Calculated properties

La12GaSn2VO24 [R-3] by r2SCAN meta-GGA → magnetic moment 0.0 μ_B/atom
monoclinic B7AsO12 [P21/c, no. 14] by r2SCAN meta-GGA → bulk modulus K 17 GPa
triclinic Ba4Mn3GaP8O28 [P1, no. 1] by r²SCAN+U (remark: the magnetic order is undecided) → magnetic moment 0.1 μ_B/atom
rhombohedral Sn3CdAg2Se2S6 [R-3m, no. 166], (01-12) surface by r²SCAN+rVV10 (remark: may be polar) → surface energy 0.6 J/m^2
tetragonal Zn9CuNi12RbSb2 [P4/mmm, no. 123] by r2SCAN meta-GGA → magnetic moment 0.0 μ_B/atom
BaBAsO5 [P3121] by HSE06 hybrid DFT → calculated band gap 5.8 eV
tetragonal Al3Co2YSi2O12 [I41/acd, no. 142] by r²SCAN+U → calculated band gap 4.0 eV
cubic InPt4Er [F-43m, no. 216] by r2SCAN meta-GGA → ΔE_f -0.9 eV atom⁻¹
trigonal Al2YGe2 [P-3m1, no. 164] by r2SCAN meta-GGA → cell volume per atom 21 A^3/atom; vs expt.: volume = 20.52 Å³/atom (diffraction)
2H-WS2 by r²SCAN+D4 → interlayer sliding barrier 2.33 meV/Å², interlayer sliding barrier (at the harder gap if there are two) 2.33 meV/Å²
orthorhombic Bi3Ca2Sr2K3F20 [Amm2, no. 38] by r2SCAN meta-GGA → E_hull (compound itself excluded from the hull) 27 meV/atom
Ca2BiSbO6 [P21/c], (112) surface by r2SCAN meta-GGA → E_vac − E_VBM (semilocal DFT) 5.41 eV, semi-local DFT electron affinity (EA) 2.49 eV
CaHf4O9 [P-1], (120) surface by r2SCAN meta-GGA → ionization potential 6.8 eV
trigonal Nb8LiB3O8 [P-3m1, no. 164] by r2SCAN meta-GGA → cell volume per atom 13 A^3/atom
Ba6Sr4V6O25 [P3] by r2SCAN meta-GGA → G 30 GPa, elastic modulus 77 GPa
CsCl-type RhMg, (2 1 0) surface by r2SCAN meta-GGA → work function φ 4.0 eV
monoclinic ZrMgLa2O6 [P21/c, no. 14] by r2SCAN meta-GGA → density 6.13 g/cm³, E_hull (compound itself excluded from the hull) 4 meV/atom, cohesive energy 6.83 eV atom⁻¹
tetragonal Ag2BaSiS4 [I-42m, no. 121] by DD-r²SCANH with spin-orbit coupling → calculated band gap 2.6 eV; vs expt.: band gap = 2.2 eV (tetragonal)
Ba2C7O [C2/m] by r2SCAN meta-GGA → G 54 GPa, elastic modulus 136 GPa
orthorhombic Ga2Ru5Hf2 [Cmcm, no. 63], (0 1 0) surface by r2SCAN meta-GGA → surface energy 2.2 J/m^2
2H-SiC [P63mc] by HSE06+D3 → calculated band gap 3.1 eV; vs expt.: band gap = 3.2 eV (2H)
TbRu2P2 [I4/mmm] by r2SCAN meta-GGA → density 9.02 g/cm³, E_hull (compound itself excluded from the hull) -35 meV/atom, DOS at E_F 0.37 per eV per atom
orthorhombic LuB [Cmcm, no. 63] by r2SCAN meta-GGA → cell volume per atom 17 A^3/atom
hexagonal AlMn3Ti3Si2 [P-62m, no. 189] by r2SCAN meta-GGA → bulk modulus K 120 GPa